First-principles data

Formula & Symmetry & System & Theory & Remark & Result & measured \\
\hline
Zr2Te & P4/nmm & - & r²SCAN & - & energy of formation -0.7 eV per atom & - \\
tetragonal BiTlBe16Cu14Ni4 & #99 & - & GGA-PBEsol & - & bulk modulus 110 GPa & - \\
orthorhombic Ge11S2 & #63 & - & r2SCAN, harmonic & - & lowest optical phonon at Γ (negative if imaginary) by r2SCAN -11 cm⁻¹; highest phonon at Γ without the LO shift by r2SCAN 409 cm⁻¹; lowest phonon among the waves that double the cell (negative if imaginary) by r2SCAN -14 cm⁻¹; most imaginary phonon (negative, or 0 if there is none) by r2SCAN -14 cm⁻¹; top of the phonon spectrum by r2SCAN 410 cm⁻¹ & - \\
orthorhombic LuP2O2N3 & #62 & - & r²SCAN & - & volume 12 Å³ per atom & - \\
cubic Au6CuPt(111) surface & #225 & - & r²SCAN & - & surface energy 1.0 J/m² & - \\
cubic GaIn3Pt4Nb4 & #215 & - & r2SCAN+rVV10 & - & computed least direct gap 0.67 eV & - \\
La4W6O23F & Pc & - & HSE & the magnetic order is undecided & largest atomic moment 0.33 μB; magnetisation 0.02 T; lead of parallel spins over the best other order 0.0 meV per magnetic atom & - \\
K3Na(SO4)2 & P-3m1 & - & r²SCAN & - & computed band gap 6.4 eV & - \\
TmZrGe4 & Amm2 & (001) surface & r²SCAN & - & surface energy 1.6 J/m² & - \\
C40 vanadium disilicide(0001) surface & - & - & r²SCAN & - & work function 4.0 eV & VSi2 (P6422): work function 4.63 eV (photoemission in ultrahigh vacuum) \\
B2 CoFe(110) surface & #221 & slab: large & r²SCAN & - & adsorption energy of O by r2SCAN -0.87 eV & - \\
hexagonal Sr3Si2C12 & #187 & - & r²SCAN & - & density 3.35 g/cm³; energy above competing phases 15 meV/atom; cohesive energy 6.39 eV/atom; states at Fermi level 0.28 per eV per atom & - \\